Simulation summary

ZnCaO₂ (space group Pmmn) by MACE-MPA-0 (machine-learned potential) → lowest zone-centre optic mode frequency (negative when imaginary) -139.6 cm-1
Ga5N3PAs (space group R3m) by PET-MAD-S 1.6 (machine-learned potential) → lowest zone-centre optic mode frequency (negative when imaginary) 52.21 cm-1
InCu₃AuAg (space group P3̄m1), P3̄m1 ordering, 100% unlike pairs by AM05 (remark: doubtful: it includes the strain energy of another functional's geometry) → E_f -0.01 eV/atom
Hg₃BeSeTe₃ (space group Amm2), under an applied pressure of 3 GPa by MS2 → onset of the high-absorption region (α ≥ 10/μm) 1.758 eV, reflectance R at λ = 589 nm 37.69 %, n at 589 nm 3.794, extinction coefficient at 589 nm 1.173, n at 193 nm 1.676, extinction coefficient at 193 nm 2.265
CsAsH (space group C2/m) by DFT-r2SCAN → m_h* (harmonic average over directions) 0.570 m0, Voigt–Reuss–Hill shear modulus 6.20 GPa, E_Hill 15.66 GPa, ν (Hill average) 0.262, polycrystalline longitudinal elastic wave velocity v_l 2.223 km/s
Pb₂Hf₂C (space group R3̄m) by DFT-r2SCAN → mean density of states in a window of roughly ±0.2 eV centred on E_F 0.646 states/eV per atom
TiV5C4 (space group P4/m) by DFT-PBEsol → C33 524.2 GPa, C44 185.9 GPa, ν (Hill average) 0.236, polycrystalline longitudinal elastic wave velocity v_l 9.263 km/s, polycrystalline transverse sound velocity 5.447 km/s, Debye temperature from elastic constants 856.4 K
NbC (space group P-6m2) by MACE-MPA-0 (machine-learned potential) → cell volume per atom 11.8 Å^3/atom [experiment: NbC (Fm-3m): volume 11.16 Å³/atom (diffraction)]
ULi₄O₅ (space group I4/m), (001)-plane biaxial strain: +2.25% by N12 (remark: without LO-TO splitting) → maximum zone-center phonon frequency (no LO-TO splitting) 704 cm-1
ordered Cd₀.₇₅Hg₀.₂₅Se₀.₆₂₅Te₀.₃₇₅ (space group P3m1) by Stillinger-Weber (force field) → lowest zone-centre optic mode frequency (negative when imaginary) 20.03 cm-1
ordered Sn₀.₂₅Ge₀.₇₅Se₀.₇₅Te₀.₂₅ (space group Pm) by GW (G₀W₀@PBE) → calculated E_g (direct) 0.985 eV
Mn₃CrW₂ (space group R3̄m) by DFT-r2SCAN (remark: doubtful) → mean density of states in a window of roughly ±0.2 eV centred on E_F 0.837 states/eV per atom, spin polarization around the Fermi energy -26.90 %, Voigt–Reuss–Hill shear modulus 135.7 GPa, E_Hill 327.7 GPa, C11 366.5 GPa, C12 71.41 GPa
Ca3Sc3Ge2TaO14 (space group P321) by TM → m_h* (harmonic average over directions) 1.939 m0
Hg₂ZnS₃ (space group Cc) by SevenNet-0 (machine-learned potential) (remark: without LO-TO splitting) → maximum zone-center phonon frequency (no LO-TO splitting) 275 cm-1
CsCl-type InRh (space group Pm3̄m), +0.5% [111] uniaxial strain by MS-B86bl → calculated E_gap 0.00 eV
Rb₃SbBr₆ (space group Fm3̄m), under an applied pressure of 3 GPa by HSE06@PBE → calculated E_g (direct) 3.494 eV
α-WO₃ (space group P4/nmm), shear strain of +2.25% between the [100] and [001] directions by GLLB-SC (remark: doubtful) → m_h* (harmonic average over directions) 1.239 m0
Zn₂Cd₅Se₂Te₅ (space group R3m), +2.4% [0001] uniaxial strain by DFT (LDA) → calculated E_gap 0.00 eV
ordered GeSe₀.₆Te₀.₄ (space group C2/m), under an applied pressure of 1.5 GPa by DFT-PBEsol (remark: doubtful: the gap is so narrow that the bands may be crossed or inverted) → calculated E_g (direct) 0.070 eV
Sc2W2BC2 (space group P1) by DFT-r2SCAN → mean density of states in a window of roughly ±0.4 eV centred on E_F 0.399 states/eV per atom
stibivanite (Sb₂VO₅) (space group C2/c), AFM stacking of FM (001) layers by mTASK → maximum site-projected spin moment 1.168 Bohr magnetons
K2NaLaF6 (space group P4/mbm) by PET-MAD-S 1.6 (machine-learned potential) → cell volume per atom 18.1 Å^3/atom
CTe2 (space group Pbcn) by HSE06+D3 (remark: doubtful) → effective mass of electrons 0.74 m0
Zn₂CoY₃ (space group P4/mmm) by r2SCAN+rVV10 → spin polarization around the Fermi energy -6.49 %, maximum site-projected spin moment 1.539 Bohr magnetons
YNa₂AsO₄ (space group P2/m) by MACE-MPA-0 (machine-learned potential) → cell volume per atom 13.5 Å^3/atom
PbBaO₂ (space group P4/mmm), constrained to the BaCaO₂ lattice by DFT-r2SCAN → bulk modulus 120 GPa
AgSbS₂ (space group Pma2) by r2SCAN+rVV10 → reflectance R at λ = 589 nm 54.03 %, extinction coefficient at 589 nm 3.189, n at 193 nm 1.542, extinction coefficient at 193 nm 1.896
β-Ga2Se3 (space group Cc), +3.6% shear strain between [100] and [010] by DFT-HSE06 → calculated E_g (direct) 2.104 eV [experiment: unstrained Ga2Se3 (β, Cc): band gap 1.98 eV (300 K, electrical)]
Rb2PbSn2Se4 (space group C2/m) by DFT-r2SCAN (remark: doubtful) → m_h* (harmonic average over directions) 0.582 m0
Al₃Ru₃NbTi (space group Pmm2) by SCAN → mean density of states in a window of roughly ±0.2 eV centred on E_F 0.687 states/eV per atom
BiBa₄O₆ (space group R3̄c), +2.4% (101̄0) biaxial strain, out-of-plane dimension fixed by DFT-HSE06 → mean density of states in a window of roughly ±0.4 eV centred on E_F 0.227 states/eV per atom, E_strain 11.90 meV/atom, mean in-plane stress σ_∥ (positive = tensile) 3.910 GPa
Y2Mg3Si2 (space group C2/m) by r2SCAN+rVV10 → calculated E_gap 0.00 eV